First-principles data

ZrN (space group P-62m), +1.2% biaxial strain in the (0001) plane by DFT-PBEsol → DOS within ~0.2 eV of EF 0.678 states/eV per atom, energy difference ΔE with respect to the unstrained lattice 5.278 meV/atom, mean biaxial stress (tension positive) 5.412 GPa
NbWAl (space group Cmcm, #63) by vdW-DF2 → theoretical VBM–CBM gap 0.00 eV
MnSb₂ (space group Pnnm, #58) by DFT-PBEsol → DOS within ~0.2 eV of EF 0.480 states/eV per atom, spin polarization around the Fermi energy -57.16 %, modulus of rigidity (Hill average) 70.37 GPa, E_Hill 172.2 GPa, largest on-site spin moment 1.141 μ_B, ν_VRH 0.224; vs experiment: ordered moment = 2.7 μB (for Mn, 4 K, powder neutron diffraction)
Cs₂AgBr (space group P4/mmm, #123) by DFT-HSE06 → calculated density 4.227 g/cm^3, mean nearest-neighbour (NN) spacing 3.831 Å, cell parameter a 4.431 Å, c lattice constant 9.074 Å, mean Br-site bond distance (CN = 8) 3.791 Å